Calculated properties

Compound, Symmetry, Case, Theory, Result, measured
La3Cu2 (107) surface, "I4/mmm, tetragonal", -, r2SCAN, work function 2.73 eV, -
Dion–Jacobson layered perovskite rubidium calcium tantalate, -, -, r2SCAN, volume per atom 14.4 Å³/atom, volume 13.99 Å³/atom (diffraction)
Cu2ZnSiTe2S2, C2, -, HSE06+D3, magnetization M 0.00 μB per atom, -
antiperovskite La3InN, "Pm-3m, cubic", -, r2SCAN, volume per atom 27.2 Å³/atom, volume 26.96 Å³/atom (diffraction)
rutile iron(II) fluoride, -, -, r2SCAN+U, ρ 4.24 g/cm³; formation energy with respect to competing phases -193 meV atom⁻¹, density 4.28 g/cm³ (rutile)
Gd4Ni3Bi8, P-42m, -, r2SCAN, magnetization M 0.00 μB per atom, -
wurtzite cadmium telluride, -, substitutional Sn impurity at the Te site, "the study of a defect (r2SCAN+rVV10, against HSE06's band edges)", mid-gap defect formation energy in the most favourable chemical-potential limit 1.92 eV, -
titanium aluminum carbide 312 MAX phase, -, -, r2SCAN, calculated band gap 0.00 eV, "band gap 0 eV (MAX phase, a metal, no gap)"